Calculated properties

Formula & Space group & System & Functional & Result & measured \\
\hline
hexagonal close-packed Lu & - & - & WC & density of states within about 0.2 eV of the Fermi level 1.560 states/eV per atom; mean Fermi velocity 3.411 10⁵ m/s & - \\
CaRh$_2$P$_2$ & I4/mmm & - & WC & density of states within about 0.2 eV of the Fermi level 0.568 states/eV per atom & - \\
Ta & Im$\bar{3}$m & - & DFT-PBEsol & density of states within about 0.2 eV of the Fermi level 1.304 states/eV per atom; mean Fermi velocity 6.151 10⁵ m/s; Drude plasma energy (mean over directions) 9.098 eV; resistivity times mean free path, ρλ (mean over directions) 4.129 10⁻¹⁶ Ω m² & plasma energy 7.2 eV (295 K, Drude fit) \\
VTiNbN$_3$ & I4mm & - & vdW-DF-cx & density of states within about 0.2 eV of the Fermi level 0.616 states/eV per atom & - \\
rock salt TiN & - & pressurized to 6 GPa & DFT-PBE & density of states within about 0.2 eV of the Fermi level 0.414 states/eV per atom; mean Fermi velocity 7.145 10⁵ m/s & - \\
inverse perovskite Sc$_3$InC & - & - & rev-vdW-DF2 & density of states within about 0.2 eV of the Fermi level 0.147 states/eV per atom; shear modulus (Hill average) 84.69 GPa; Young's modulus (Hill average) 198.9 GPa; elastic constant C11 221.2 GPa; elastic constant C12 41.98 GPa; elastic constant C44 81.57 GPa & - \\
W$_2$Al$_3$ & I4/mmm & - & DFT (r2SCAN) & density of states within about 0.2 eV of the Fermi level 0.429 states/eV per atom; Drude plasma energy (mean over directions) 4.336 eV; Drude plasma energy (in the basal plane) 4.661 eV; Drude plasma energy (along c) 3.599 eV; resistivity times mean free path, ρλ (mean over directions) 13.60 10⁻¹⁶ Ω m²; resistivity times mean free path, ρλ (in the basal plane) 12.16 10⁻¹⁶ Ω m² & - \\
SnS & P4$_2$/mmc & at the lattice parameters of PtS & DFT-PBE & density of states within about 0.2 eV of the Fermi level 0.524 states/eV per atom & - \\